When Al$_{3}$InO$_{6}$ (space group R3, #146) is calculated with RPBE, the mean electron mass is 0.36 electron masses. We ran DFT (LDA) on a (100) slab of FeCoNi (about 12 Å thick ({0001} on the underlying hexagonal axes), with Mn for the outermost Co) (remark: doubtful) and found that its work function is 5.36 eV. When a sheet of WMoO6 (space group Pm) (1 layer) is calculated with rev-vdW-DF2 (remark: doubtful), the electron affinity is 7.84 eV. We ran DFT-PBE on a (0001)-oriented surface of hexagonal diamond (carbon) (6.2 Å film, hydrogen-capped) and found that its ionization potential is 3.54 eV. We ran optB88-vdW on a (111)-oriented face-centered cubic ruthenium surface (15.2 Å film) (remark: doubtful: it includes the strain energy of another functional's geometry) and found that its surface energy is 2.65 J/m². When SiO2 (phase not stated) is measured, the band gap is 8.8 eV. When beta-cristobalite silica (space group I$\bar{4}$2d, #122) is calculated with HSEsol, the calculated band gap is 7.63 eV. We ran DFT-PBEsol on the (100) surface of RbKS3 (space group Cmc21) (7.4 Å film) and found that its calculated band gap is 1.66 eV. We ran PW91 on a neutral missing yttrium atom (v$_{Y}$) in AlB2-type yttrium disilicide (24-atom cell) and found that its density of states within about 0.4 eV of the Fermi level is 0.516 states/eV per atom. We ran SevenNet-0 (machine-learned potential) on Sn$_{2}$SeS (space group P4/mmm, #123) and found that its highest zone-centre vibration of the computed cell is 69.94 cm⁻¹. When WMoS$_{3}$Se (space group P3m1, #156) is calculated with rev-vdW-DF2, the lattice constant a is 3.200 Å and the lattice constant c is 12.55 Å. When bulk ZnO (P63mc) is measured, the band gap is 3.37 eV (powder, 10 K, photoluminescence). We ran GLLB-SC on a (10$\bar{1}$0)-oriented surface of zincite (zinc oxide) (11.2 Å film) and found that its calculated smallest direct gap is 2.459 eV. When HfTiO4 (Pbcn) is measured, the density is 7.21 g/cm³. When HfTiO$_{4}$ (hafnium titanate) (space group P2/c, #13) is calculated with DFT-PBEsol, the lattice constant a is 5.459 Å, the lattice constant b is 5.469 Å, the lattice constant c is 5.727 Å, the density is 6.398 g/cm³, the mean distance to the nearest neighbour is 1.945 Å and the β of the conventional cell is 118.2 °. We ran DFT (LDA) on PtGeSb2Te5 (space group P3m1) (remark: doubtful: the k-mesh, or the interpolation on it, may be too coarse) and found that its density of states within about 0.4 eV of the Fermi level is 0.535 states/eV per atom. We ran WC on a (11$\bar{2}$0)-oriented PbMgSe$_{2}$ surface (space group R$\bar{3}$m, #166) (6.1 Å film) and found that its ionization potential is 4.44 eV. When a (11$\bar{2}$0)-oriented Pb$_{2}$TeS surface (space group R$\bar{3}$m, #166) (4.4 Å film) is calculated with DFT (LDA), the ionization potential is 5.00 eV. We ran DFT-PBEsol on a (010)-oriented W$_{3}$Mo$_{2}$ surface (space group Fmmm, #69) (6.7 Å film) and found that its surface energy is 3.45 J/m². When a hafnium-on-barium substitution (Hf$_{Ba}$) in BaCuZnAs$_{2}$ (space group I$\bar{4}$m2, #119) (1 in 5) is calculated with DFT (r2SCAN), the density of states within about 0.4 eV of the Fermi level is 0.294 states/eV per atom. When a (11$\bar{2}$0)-oriented GePbCSn surface (space group P3m1, #156) (6.1 Å film) is calculated with DFT (LDA), the density of states within about 0.2 eV of the Fermi level is 0.529 states/eV per atom. We ran DFT-PBE on neutral aluminum on the phosphorus site (Al$_{P}$) (next to 1 Al and 3 Ga) in Ga$_{5}$AlP$_{2}$As$_{4}$ (space group Pm, #6) (24-atom cell, from the pure elements) (remark: doubtful: it includes the strain energy of another functional's geometry) and found that its defect formation energy is 2.91 eV. When a niobium-on-hafnium substitution (Nb$_{Hf}$) in HfAl (space group P4/mmm, #123) (6.25% Nb) is calculated with DFT-PBE, the density of states within about 0.4 eV of the Fermi level is 0.701 states/eV per atom. We ran HSE06@PBE on a (100)-oriented InGa$_{2}$P$_{3}$ surface (space group I$\bar{4}$m2, #119) (5.9 Å film) and found that its electron affinity is 4.69 eV. We ran MACE-MPA-0 (machine-learned potential) on a (110)-oriented B2 CoGa surface (space group Pm$\bar{3}$m, #221) (8.1 Å film) and found that its surface energy is 1.48 J/m². We ran HSE06@PBE on neutral sulfur on the gallium site (S$_{Ga}$) in a sheet of GaS (gallium(II) sulfide) (36-atom cell) and found that its calculated widest gap near the Fermi level is 1.724 eV, its calculated gap between filled and empty levels is 0.746 eV, its net spin moment of the cell is 1 μB and its largest spin moment on one atom is 0.262 μB. When In2BPSb2 (space group P3m1) is calculated with PBE+D3(BJ), the density of states within about 0.2 eV of the Fermi level is 0.138 states/eV per atom. When Nb substituting for Ta in a sheet of TaSe2 (1 in 12) is calculated with DFT (r2SCAN), the work function is 4.91 eV. When TaPbSe2 (P-6m2) is measured, a = 3.45, c = 9.35 Å (alpha phase, hexagonal, X-ray diffraction). When TaPbSe$_{2}$ (space group P$\bar{6}$m2, #187) is calculated with DFT (r2SCAN), the lattice constant a is 3.469 Å and the lattice constant c is 9.413 Å. When neutral hafnium on the titanium site (Hf$_{Ti}$) in Hf$_{2}$TiN$_{3}$ (space group C2/m, #12) (36-atom cell) is calculated with DFT (r2SCAN), the density of states within about 0.4 eV of the Fermi level is 0.340 states/eV per atom. When SrPbHf$_{2}$Si$_{6}$O$_{18}$ (space group P312, #149) is calculated with DFT-PBEsol, the mean electron mass is 1.40 electron masses. When the neutral ruthenium self-interstitial (Ru$_{i}$) in marcasite-type ruthenium diantimonide (space group Pnnm, #58) (24-atom cell, Sb-rich) is calculated with PET-OMAD-S (machine-learned potential), the defect formation energy is 2.67 eV. We ran hybrid DFT (HSE06) on NaCrSe$_{2}$ (space group R$\bar{3}$m, #166) and found that its calculated band gap is 1.43 eV. When neutral platinum on the selenium site (Pt$_{Se}$) (next to 3 Hf) in HfPtSe$_{4}$ (space group P$\bar{3}$m1, #164) (24-atom cell) is calculated with rev-vdW-DF2, the mean outward shift of the defect site's first shell of neighbours is -0.104 Å and the largest shift of a host atom is 0.138 Å. We ran DFT (LDA) on CoNi3Si4 (space group R3) (remark: doubtful: the average over energy may be far from the value at the Fermi level itself, and can even change the other way) and found that its density of states within about 0.4 eV of the Fermi level is 0.357 states/eV per atom.